Formula	Space group	System	Theory	Computed direct band gap [eV]	measured
monoclinic ordered Sn0.25Ge0.5Si0.25O2	C2	(100)-plane biaxial strain: +3%, cell clamped out of plane	HSE06@PBE	4.762	-
tetragonal ZrO2 (zirconium dioxide)	P42/nmc	(100)-plane biaxial strain: -4.5%, cell clamped out of plane	GW (G0W0 from PBE)	5.638	ZrO2 (tetragonal, P42/nmc): smallest direct gap = 5.87 eV (film, nanostructure, 5 nm layers in Al2O3 nanolaminate, Al2O3 absorption subtracted, optical transmission and reflection)
monoclinic ordered Ba0.5Sr0.5TiO3	Cm	(001)-plane biaxial strain: +4.5%, cell clamped out of plane	DFT (r2SCAN)	3.216	Ba0.5Sr0.5TiO3 (alloy, Pm-3m): smallest direct gap = 3.96 eV (film, optical transmittance)
trigonal ordered MoSe0.25Te1.75	P3m1	-	HSE06@PBE	1.052	-